Computed values

compound  space group  case  theory  remark  result  measured
SSeTi  Pnma, no. 62  -  r2SCAN-L  doubtful: the gap is so narrow that the bands may be crossed or inverted  theoretical smallest direct gap 0.281 eV  -
BiCdFSr  P4/nmm, no. 129  +1% strain applied along the [110] axis  HSE06  -  theoretical smallest direct gap 0.903 eV; energy relative to the unstrained cell 0.323 meV/atom; uniaxial stress, positive in tension 0.413 GPa  -
Ba4MgTe5  R-3m, no. 166  -  PBEsol  -  theoretical smallest direct gap 1.827 eV  -
vacancy-ordered double perovskite Br6Cs2Te  Fm-3m, no. 225  -  r²SCAN  -  theoretical smallest direct gap 2.480 eV  -
stishovite (SiO2)  P42/mnm  -2% uniaxial strain along [100]  HSE06  -  theoretical smallest direct gap 7.782 eV  unstrained SiO2 (P42/mnm): optical gap = 8.75 eV (single crystal, 290 K, optical absorption threshold)
BiInS6Sb2  Cm, no. 8  under 2 GPa  RS-DDH+SOC  -  theoretical smallest direct gap 1.088 eV  -
ZnAs  Pbca  -1.6% uniaxial strain along [010]  r²SCAN  -  theoretical smallest direct gap 1.057 eV  -
Cd4MgSe5TeZn  Cm, no. 8  -3% biaxial (001) strain at constant perpendicular cell length  r2SCAN0+SOC  -  theoretical smallest direct gap 2.590 eV; energy relative to the unstrained cell 19.64 meV/atom; mean in-plane stress, positive in tension -3.966 GPa  -
Sr4MgSe5  R-3m  on the lattice of Ca4MgSe5  HSE06  -  theoretical smallest direct gap 3.429 eV  -
AuI3Rb4  Cmmm, no. 65  -  HLE17  -  theoretical smallest direct gap 3.973 eV  -
theta-Al2O3  -  -  PBEsol  -  theoretical smallest direct gap 4.827 eV  Al2O3 (hR10, R-3c): band gap = 8.7 eV (ceramic, >99% purity)
Cd3Zn2Se2Te3  R3m  -  r²SCAN  -  theoretical smallest direct gap 0.813 eV  -
Al2CuLiSe4  I-4, no. 82  -  HSE06  -  theoretical smallest direct gap 2.994 eV  -
LaYO3  P-3m1  at 7.5 GPa  r²SCAN  -  theoretical smallest direct gap 4.405 eV  -
F6PbZn  R-3, no. 148  +3% strain applied along the [1-100] axis  PBE0+SOC  -  theoretical smallest direct gap 4.896 eV; energy relative to the unstrained cell 1.094 meV/atom; uniaxial stress, positive in tension 0.788 GPa  -
Ga5NP4  I-4, no. 82  -  WC  -  theoretical smallest direct gap 1.395 eV  -
Mg2O5Zn3  I4/mmm, no. 139  +3% biaxial (001) strain at constant perpendicular cell length  HSE06  -  theoretical smallest direct gap 3.975 eV  Zn0.6Mg0.4O (alloy, wurtzite, P63mc): optical gap = 4.35 eV (film, 298 K, direct-gap plot, excitonic edge, barrier layer, optical transmittance)
Ag2CdO4Zr  I-4, no. 82  -  HSE06  -  theoretical smallest direct gap 1.884 eV  -
In3AlSe6  R3  -1.5% biaxial strain in the (0001) plane  HSE06  -  theoretical smallest direct gap 0.721 eV  -
Cu2HgSSe3Si  Cm, no. 8  -  HSE06  -  theoretical smallest direct gap 1.164 eV; hole mass (harmonic mean over directions) 0.330 m_e  -
monoclinic HfO2  P21/c  -  HISS+SOC  -  theoretical smallest direct gap 6.598 eV  smallest direct gap = 5.61 eV (monoclinic, powder, 300 K, diffuse reflectance)
Ca2CdO6W  R3, no. 146  -  HSE06  -  theoretical smallest direct gap 4.777 eV  -
BeZn2STe2  P63mc  -  SCAN  -  theoretical smallest direct gap 0.881 eV  -
CdF6GaIn  P312, no. 149  +3.6% (0001) biaxial strain  GW (G0W0 from HSE06)  -  theoretical smallest direct gap 5.910 eV  -
F6InSb  R-3, no. 148  -  SCAN+rVV10  -  theoretical smallest direct gap 3.950 eV  -
CuOTeY  P4/nmm, no. 129  -  HSE06  -  theoretical smallest direct gap 2.717 eV; shear modulus (Hill average) 36.35 GPa; Young's modulus (Hill average) 94.55 GPa; elastic constant C11 165.3 GPa; elastic constant C12 43.99 GPa; elastic constant C13 49.19 GPa  -
KLuO2  P63/mmc, no. 194  -  MVS  -  theoretical smallest direct gap 4.677 eV  -
TiSi2C3  P63mc  +1% uniaxial strain along [0001]  LDA  -  theoretical smallest direct gap 1.457 eV  -
AlN2Sc  C2/m, no. 12  +2% [100] uniaxial strain, lateral dimensions fixed  LAK  -  theoretical smallest direct gap 2.275 eV  -
AsNbO6Sn  P312, no. 149  -  SOGGA  -  theoretical smallest direct gap 1.510 eV  -
Al3InP4  Amm2, no. 38  -  HSE06  -  theoretical smallest direct gap 2.189 eV  -
S2Se2TeZn5  R3m, no. 160  -  HSE12+SOC  -  theoretical smallest direct gap 1.218 eV; hole mass (harmonic mean over directions) 0.296 m_e  -